Computed values

- Cu6Au3Si [C2/m]: r2SCAN volume 13.4 Å³/atom
- BeZn$_{3}$MgSe$_{5}$ [P3m1]: r2SCAN volume 21.7 Å³/atom
- Ba$_{4}$Sb$_{2}$Te [I$\bar{4}$2d], (1 0 0) surface: r2SCAN ionization energy 3.67 eV
- GdAg14Cd6InSn6Te14Se14 [C2]: r2SCAN+rVV10 energy of formation -0.35 eV/atom
- Al$_{3}$GaN$_{4}$ [P6$_{3}$mc]: rev-vdW-DF2 net moment 0.00 μB/atom
- CaBa$_{2}$H$_{6}$ [Fm$\bar{3}$m]: r2SCAN bulk modulus 25 GPa
- Zn$_{23}$N$_{16}$ [P1], (0 0 1) surface: r2SCAN surface energy 1.05 J/m2
- AlMn [Pmma], (0 0 1) surface: r2SCAN work function 4.72 eV
- MoZrC$_{2}$ [P6$_{3}$/mmc], (10$\bar{1}$1) surface: r2SCAN work function 3.65 eV
- Pt3InSn5 [Imm2]: BEEF-vdW density 10.02 g/cm³, energy above competing phases -4 meV/atom, states at Fermi level 0.37 per eV per atom
- Y$_{2}$Ca$_{3}$GeS$_{4}$ [Cm], (2 0 $\bar{1}$) surface: r2SCAN surface energy 0.71 J/m2
- Bi$_{30}$GdLaO$_{16}$Se$_{32}$ [Pm]: HSE06 theoretical band gap 1.21 eV
- Ga$_{8}$Ge [Fmmm], (0 1 0) surface: r2SCAN adsorption energy of whole H2O in r2SCAN -0.15 eV
- AlZn$_{16}$Cd$_{15}$PTe$_{31}$ [Cm]: r2SCAN theoretical band gap 1.36 eV
- Gd2Th2UO10 [R-3m], (01-15) surface: r2SCAN surface energy 0.90 J/m2
- Ga$_{3}$Y$_{14}$NaS$_{12}$ [Cm], (0 1 0) surface: r2SCAN (remark: on the NaY4GaS4 side of (010), with the saddle 0.13 eV below the gas) barrier to splitting gaseous NH3 in r2SCAN 0.00 eV
- InLa$_{3}$O$_{6}$ [R$\bar{3}$]: DD-r2SCANH with spin-orbit coupling theoretical band gap 5.96 eV
- Sc2Ti3O9 [R-3c]: HSE06 theoretical least direct gap 2.55 eV, density 3.62 g/cm³
- Nb$_{8}$LiO$_{11}$ [P$\bar{3}$m1]: r2SCAN density 6.06 g/cm³, energy above competing phases 309 meV/atom, cohesive energy 6.39 eV/atom, states at Fermi level 0.34 per eV per atom
- wollastonite (CaSiO$_{3}$) [P$\bar{1}$]: r2SCAN volume 13.2 Å³/atom; vs measured: volume 12.18 Å³/atom (diffraction)
- BaRb$_{2}$O$_{2}$ [P$\bar{3}$m1], ion: O, by: vacancy, directions: 1: a learned potential (on structures that it relaxed and DFT didn't) migration barrier for O by vacancies along the easiest path, by a learned potential 0.36 eV
- Ca$_{3}$Ba$_{2}$Cs$_{2}$H$_{8}$S$_{2}$ [I4/mmm], (1 0 1) surface: r2SCAN surface energy 0.49 J/m2
- Tc$_{2}$Mo$_{2}$Ti$_{3}$ [I4/mmm]: r2SCAN volume 15.2 Å³/atom
- CoTc$_{3}$ [Pmm2]: r2SCAN bulk modulus 283 GPa
- α-AgSO$_{4}$ [C2/c]: r2SCAN+rVV10 shear modulus 24 GPa, Young's modulus 61 GPa
- LuTe$_{3}$ [P$\bar{1}$], (0 0 1) surface: r2SCAN+rVV10 work function 6.22 eV
- Co$_{6}$Gd$_{2}$Ba$_{2}$B$_{6}$Br [P4/nmm]: r2SCAN energy of formation -0.52 eV/atom
- Ba3HgMn4(SO4)8 [P1]: r2SCAN+U net moment 0.21 μB/atom
- Ac$_{2}$Ba$_{2}$GeSe$_{2}$S [Pmma], (1 0 0) surface: r2SCAN+rVV10 work function 2.79 eV
- Co$_{3}$Fe$_{2}$Mn [P$\bar{3}$m1]: r2SCAN largest atomic moment 3.26 μB, magnetisation 2.36 T, size of the spin polarisation at Fermi level 78 %, lead of parallel spins over the best other order 210 meV per magnetic atom
- Sc4GeTe4 [P21/m]: r2SCAN+rVV10 bulk modulus 44 GPa
- Sn$_{7}$Hf$_{5}$O$_{24}$ [P1]: G0W0 from r2SCAN theoretical excess of the least direct gap over the band gap by G0W0, before the exciton 0.06 eV